DFT results

- ordered Ga0.5Al0.5As (P-4m2, No. 115), on the lattice of GaAlP2: GGA-PBE (remark: without LO-TO splitting) highest phonon wavenumber at q = 0 (without LO–TO splitting) 408 cm-1
- BaMgF2Cl2 (R-3m): PET-MAD-S 1.6 (machine-learned potential) (remark: without LO-TO splitting) highest phonon wavenumber at q = 0 (without LO–TO splitting) 344 cm-1
- TaNiAl2 (Fm-3m): MACE-MPA-0 (machine-learned potential) (remark: without LO-TO splitting) highest phonon wavenumber at q = 0 (without LO–TO splitting) 296 cm-1
- AlAsIn2P2 (I-4m2, No. 119): GFN1-xTB (tight binding) (remark: without LO-TO splitting) highest phonon wavenumber at q = 0 (without LO–TO splitting) 364 cm-1
- Pb2Se3Sn (P-3m1, No. 164), at 3 GPa: GGA-PBE (remark: without LO-TO splitting) highest phonon wavenumber at q = 0 (without LO–TO splitting) 158 cm-1
- wurtzite GaSb, -0.5% biaxial strain in the (0001) plane: GGA-PBEsol (remark: without LO-TO splitting) highest phonon wavenumber at q = 0 (without LO–TO splitting) 224 cm-1; vs observed: unstrained GaSb (zinc blende, F-43m): highest zone-centre phonon = 225.6 cm⁻¹ (Raman scattering)
- ordered Zr0.5Ti0.5O2 (I-4m2, No. 119), -1.5% uniaxial strain along [001]: CHGNet 0.3.0 (machine-learned potential) (remark: without LO-TO splitting) highest phonon wavenumber at q = 0 (without LO–TO splitting) 585 cm-1; vs observed: unstrained Zr0.5Ti0.5O2 (alloy, Pbcn): highest zone-centre phonon = 799 cm⁻¹ (Raman spectroscopy)
- B2 AlRu (Pm-3m, No. 221), -3% uniaxial strain along [111]: LDA (remark: without LO-TO splitting) highest phonon wavenumber at q = 0 (without LO–TO splitting) 370 cm-1